With GFN1-xTB (tight binding), we obtain for WMoS₂Se₂ (#156) (+3% biaxial strain in the (0001) plane) a calculated band gap of 0.52 eV. Experimentally, WMoS2Se2 (alloy, P63/mmc) has an optical gap of 1.74 eV (nanostructure, UV-Vis absorbance).

With GGA-PBE, we obtain for a sheet of WSeTe an ionization potential of 4.78 eV.

With GW (G₀W₀@PBE), we obtain for Al₃PAsSb (#156) (-2% uniaxial strain along [11-20]) a calculated band gap of 0.84 eV.

Calculations on GeSi2N4 (Pm) (at 10 GPa) with GGA-PBE yield a calculated smallest direct gap of 4.089 eV.

Calculations on Al₃PAs₂ (#44) with PET-OMAD-S (machine-learned potential) yield a shear modulus (Hill average) of 37.45 GPa, a Young's modulus (Hill average) of 95.79 GPa, a Poisson's ratio (Hill average) of 0.279, a Vickers hardness (empirical estimate) of 5.655 GPa, a longitudinal speed of sound in a polycrystal of 6.093 km/s and a transverse speed of sound in a polycrystal of 3.375 km/s.

With SCAN, we obtain for Sr2PbTiO6 (P4/mmm) a calculated smallest direct gap of 1.371 eV.

With GGA-PBEsol, we obtain for WIrCoAl intermetallic (#99) (on the lattice of TiIrCoAl) a resistivity times mean free path, ρλ (in the basal plane) of 7.265 10⁻¹⁶ Ω m² and a resistivity times mean free path, ρλ (along c) of 23.76 10⁻¹⁶ Ω m².

With GGA-PBE, we obtain for Ba2SI2 (Ibam) a lattice constant a of 8.704 Å, a lattice constant b of 13.49 Å, a lattice constant c of 7.856 Å, a density of 4.036 g/cm³, a mean distance to the nearest neighbour of 3.210 Å and a shortest distance from Ba to its first shell of neighbours of 2.992 Å.

With PET-MAD-S 1.6+D3(BJ) (machine-learned potential), we obtain for Hf₂TiS₃Se₃ (#8) (+1.5% biaxial strain in the (001) plane) a volume of 23.1 Å³ per atom.

With PBE+D3(BJ), we obtain for In₄TeSeS₂ (#156) (+0.5% biaxial strain in the (0001) plane) a strain normal to the (0001) plane of -0.366 %.

Calculations on hexagonal CsMgCl3 (P63/mmc) (-4.5% biaxial strain in the (0001) plane) with GGA-PBE yield a lattice constant a of 7.100 Å, a lattice constant c of 6.313 Å, a density of 3.176 g/cm³, a mean distance to the nearest neighbour of 2.719 Å, a shortest distance from Cl to its first shell of neighbours of 2.511 Å and a longest distance from Cl to its first shell of neighbours of 2.511 Å. Experimentally, unstrained CsMgCl3 (P63/mmc) has a = 7.26, c = 6.18 Å (single crystal, single-crystal X-ray diffraction). Experimentally, unstrained CsMgCl3 (hexagonal, CsNiCl3 type, P63/mmc) has a density of 3.09 g/cm³ (single crystal, X-ray density).

With DFT-LDA, we obtain for Ag2NiSn (Fm-3m) a volume of 15.8 Å³ per atom.